* Co₄AlInGaGe (Pmm2): r²SCAN density 8.618 g/cm³, mean distance to the nearest neighbour 2.451 Å, lattice constant a 2.943 Å, lattice constant b 4.129 Å, lattice constant c 8.243 Å, mean distance from In to its 14 nearest neighbours 2.751 Å
* BaCaIr2N2 (P-4m2): MS-PBEl density of states within about 0.2 eV of the Fermi level 0.311 states/eV per atom
* WMoRu2 (Cmmm): HSE06 density of states within about 0.2 eV of the Fermi level 0.833 states/eV per atom, mean Fermi velocity 5.678 10⁵ m/s
* Ca6Cu2AuBi3 (Immm): HISS volume 27.4 Å³ per atom
* CaZn₂Cu₄ (I4/mmm): LDA volume 13.8 Å³ per atom
* ZrVNbN3 (P3m1): revTPSS (remark: doubtful: it includes the strain energy of another functional's geometry) energy of formation -1.22 eV per atom
* SrLaAsS (R3m): LDA (VWN) calculated smallest direct gap 0.890 eV
* BaGaAlSe₄ (P4/nbm): LDA calculated band gap 1.80 eV
* rock-salt scandium nitride, +3% uniaxial strain along [111]: SOGGA lowest optical phonon at the zone centre (negative if imaginary) 288.0 cm⁻¹
* Zr₂PdBi₃ (P4̄m2): r²SCAN calculated band gap 0.00 eV
* AgAlSiSe₄ (I4̄): PET-OMat-S (machine-learned potential) energy of formation -0.54 eV per atom
* Hf₂CoPdGe₂ (P3m1): r2SCAN-L density of states within about 0.2 eV of the Fermi level 0.495 states/eV per atom
* Ga2AlP2Bi (I-4m2): PET-OMAD-S (machine-learned potential) (remark: without LO-TO splitting) top optical phonon 403 cm⁻¹
* Sc₃ZnAl₂ (P4/mmm), -1.5% biaxial strain in the (110) plane: LDA density of states within about 0.2 eV of the Fermi level 0.590 states/eV per atom, energy relative to the unstrained cell 5.321 meV/atom, mean in-plane stress, positive in tension -3.290 GPa
* Nb3Au (Pm-3n), -0.5% biaxial strain in the (110) plane: HSE06 volume 17.5 Å³ per atom [experiment: unstrained Nb3Au (Pm-3n): volume = 17.73 Å³/atom (diffraction)]
* InGaTe2 (Pmn21): PBEsol volume 28.0 Å³ per atom